Calculated properties

Formula	Symmetry	System	Method	Atomic volume [Å^3/atom]	measured
Na2Li2TeSe3	P3m1	P = 1 GPa	PET-MAD-S 1.6 (machine-learned potential)	22.9	-
Pd2GeSi	P21/m	-	DFT (PBEsol)	15.2	-
laffittite (AgHgAsS3)	-	(010) in-plane biaxial strain of +0.8%	DFT (r2SCAN)	22.9	unstrained AgHgAsS3 (Cc): volume = 21.86 Å³/atom (diffraction)
VGe3	Pm-3n	+2.4% uniaxial strain along [111]	DFT (PBEsol)	15.7	-